Simulation summary

LiSe₆Ti₃ (#164), +2.4% biaxial strain in the (0001) plane / PBE+D3(BJ) / lattice constant a 3.598 Å / lattice constant c 17.89 Å / density 5.169 g/cm³ / mean distance to the nearest neighbour 2.574 Å / shortest distance from Ti to its first shell of neighbours 2.549 Å / longest distance from Ti to its first shell of neighbours 2.609 Å
C₂MoSi (#186) / PBEsol / lattice constant a 3.090 Å / lattice constant c 11.11 Å / density 5.353 g/cm³ / mean distance to the nearest neighbour 1.924 Å
ordered GeS₀.₂₅Se₀.₇₅ (#6), -1% uniaxial strain along [010] / rev-vdW-DF2 / lattice constant a 4.413 Å / lattice constant b 3.805 Å / lattice constant c 10.92 Å / density 5.065 g/cm³ / mean distance to the nearest neighbour 2.539 Å / shortest distance from S to its first shell of neighbours 2.438 Å
CoNi2B3 (Amm2) / r2SCAN / lattice constant a 8.906 Å / lattice constant b 2.902 Å / lattice constant c 7.243 Å / density 7.406 g/cm³ / mean distance to the nearest neighbour 1.929 Å
HfTiO4 (P-421m), -0.8% biaxial strain in the (110) plane / PBE / lattice constant a 4.751 Å / lattice constant c 6.165 Å / density 6.931 g/cm³ / mean distance to the nearest neighbour 1.977 Å / shortest distance from Ti to its first shell of neighbours 1.941 Å / longest distance from Ti to its first shell of neighbours 2.037 Å; vs experiment: unstrained HfTiO4 (Pbcn): density 7.21 g/cm³
NiO (nickel oxide) (#166) / PBEsol / lattice constant a 2.923 Å / lattice constant c 7.089 Å / density 7.093 g/cm³ / mean distance to the nearest neighbour 2.060 Å; vs experiment: a = 4.18 Å (NaCl type, rhombohedrally distorted), density 6.79 g/cm³ (trigonal, 296 K, X-ray density)
Ge₅S₃Se₃Sn, freestanding sheet / PBEsol / lattice constant a 5.636 Å / lattice constant b 8.803 Å / mean distance to the nearest neighbour 2.464 Å / height between the outermost atoms 2.745 Å
Cu₂IP (#187), at 3 GPa / PBE+D3(BJ) / lattice constant a 4.013 Å / lattice constant c 17.94 Å / density 5.676 g/cm³ / mean distance to the nearest neighbour 2.368 Å / shortest distance from Cu to its first shell of neighbours 2.267 Å / longest distance from Cu to its first shell of neighbours 2.628 Å
Hf₂VZr (#44), -0.5% biaxial strain in the (001) plane / PBE / lattice constant a 3.364 Å / lattice constant b 9.794 Å / lattice constant c 4.972 Å / density 10.12 g/cm³ / mean distance to the nearest neighbour 2.801 Å / shortest distance from Hf to its first shell of neighbours 2.783 Å
CdS₃Zn₂ (#119) / PBE / lattice constant a 3.949 Å / lattice constant c 16.96 Å / density 4.261 g/cm³ / mean distance to the nearest neighbour 2.401 Å / shortest distance from Zn to its first shell of neighbours 2.372 Å / longest distance from Zn to its first shell of neighbours 2.377 Å
ordered Hf₀.₂₅Zr₀.₇₅O₂ (#166), at 7.5 GPa / PBE / lattice constant a 3.576 Å / lattice constant c 35.05 Å / density 7.444 g/cm³ / mean distance to the nearest neighbour 2.186 Å
4H-germanium, at 3 GPa / PBE / lattice constant a 4.012 Å / lattice constant c 13.16 Å / density 5.260 g/cm³ / mean distance to the nearest neighbour 2.456 Å / shortest distance from Ge to its first shell of neighbours 2.454 Å / longest distance from Ge to its first shell of neighbours 2.476 Å; vs experiment: Ge (4-layer polytype, P63/mmc) at ambient pressure: a = 3.99, c = 13.107 Å (powder X-ray diffraction refinement); Ge (diamond cubic, Fd-3m) at ambient pressure: density 5.323 g/cm³ (293 K)